Simulation summary

LaIrSi (P213) | r2SCAN | elastic shear modulus: 23 GPa | Young's modulus (Y): 66 GPa
Tl2PdCl4 (P4/mmm, no. 123) | r2SCAN | atomic volume: 30.9 Å³ per atom; vs measured: volume 31.39 Å³/atom (diffraction)
Li3La3Sb4 (I-43d, no. 220) | HSE06 | calculated direct gap Eg^dir: 0.59 eV
RbCrCl3 (P3121, no. 152), transition: Curie | r²SCAN+U fit to orders, mean field | mean-field TC from exchange constants fitted to the energies of magnetic configurations: 458 K
Na2ZrI6 (Fd-3m) | PBE | net magnetic moment μ: 0.00 μB per atom
InIrS3 (P21/c, no. 14) | HSE06 | calculated direct gap Eg^dir: 2.00 eV
Sc2ZrAs2Se2 (P21/m, no. 11) | r2SCAN | net magnetic moment μ: 0.00 μB per atom
OsPS (P21/c, no. 14) | HSE06 | calculated E_gap: 2.26 eV
Mn5NiRhPd (Immm, no. 71) | r2SCAN | net magnetic moment μ: 1.72 μB per atom
La2Co2O5 (I-42m) | r2SCAN | maximum magnetic moment on an individual atom: 2.23 μ_B | saturation magnetization: 0.00 T | energy advantage of parallel spin alignment over the best alternative arrangement: -93 meV per magnetic atom
Rb2O2 (I41/amd, no. 141) | r2SCAN | atomic volume: 27.9 Å³ per atom
BaIn2SiS6 (P1, no. 1) | r²SCAN+rVV10 | ν of the most intense IR absorption: 531 cm-1 | band strength A of the most intense infrared absorption: 502 km/mol per formula unit | total IR intensity per unit volume: 14.09 km/mol per Å³ | strongest IR peak intensity normalized to the sum of all IR intensities: 14 % | frequency of the highest optical mode at q = 0 neglecting LO–TO splitting: 538 cm-1